First-principles data

formula; space group; method; cell volume per atom [Å³/atom]; experimental value
Ag5Cu4; P31m; MEAM (force field); 14.8; -
MgSn2Pb2Se5; Cm; SevenNet-l3i5 (machine-learned potential); 27.5; -
Mn3CoFe6Ni6; I4mm; r2SCAN; 11.7; -
Mg5CdSSe5; P31m; PBEsol+D3(BJ); 25.5; -
BaSr4SnS6; C2/m; PET-MAD-S 1.6 (machine-learned potential); 28.1; -
CdHg3Se3Te; R3m; r2SCAN; 31.0; -
La2PbSnO6; R3; OFR2; 16.0; -
body-centered tetragonal Ga; -; PBEsol; 17.8; Ga (Cmcm): volume = 18.63 Å³/atom (220 K, diffraction)
LiMg2ScTe4; Fmm2; PBEsol; 33.0; -
BiInTe3; Cm; SCAN+rVV10; 32.8; -
Sc2TiZnN; P4/mmm; PBEsol; 15.4; -
LaCoGe2Si; Fmm2; MACE-MPA-0 (machine-learned potential); 18.2; -
double perovskite La2ZnIrO6; -; PET-OMat-S (machine-learned potential); 12.9; -
InGa4PAs4; R3m; HSE06; 23.5; -
Hf2Al; I4/mcm; PET-OMAD-S (machine-learned potential); 19.8; -
La4Al3InO4; I4mm; MACE-MPA-0 (machine-learned potential); 22.6; -
Ag2ZnSiS4; Pmn21; PBEsol; 20.1; -
InTiF5; Imm2; PBEsol; 18.8; -
Hg; P63/mmc; MACE-MPA-0 (machine-learned potential); 30.1; Hg (P21/c): volume = 45.13 Å³/atom (diffraction)
Nd2O2S; P-3m1; PBEsol; 17.5; volume = 18.31 Å³/atom (diffraction)
KRb5Au2Br4; C2/m; PBEsol; 39.5; -
Y3PdIn5; P-62m; MACE-MPA-0 (machine-learned potential); 24.6; -
NbPtPd4; Cmmm; HSEsol; 14.8; -
Ti2In5; P4/mbm; PBEsol; 20.9; -
V8N; P42/mnm; r2SCAN; 12.4; -
Hf6PdSb; Pm-3; PET-OMat-S (machine-learned potential); 20.8; -
Zr3TiMoC4; Cm; PBEsol; 12.8; -
LaCu2P2; P-3m1; r2SCAN+rVV10; 18.2; -
Sc3HfZr2Ru3Ir3; Imm2; HSE06; 16.8; -
Fe3Ni8; C2/m; PBEsol; 10.6; -
Pd3Pb; R-3m; LDA; 16.1; Pd3Pb (Pm-3m): volume = 16.16 Å³/atom (diffraction)
Ti5Pd; Cmmm; PBEsol; 16.0; -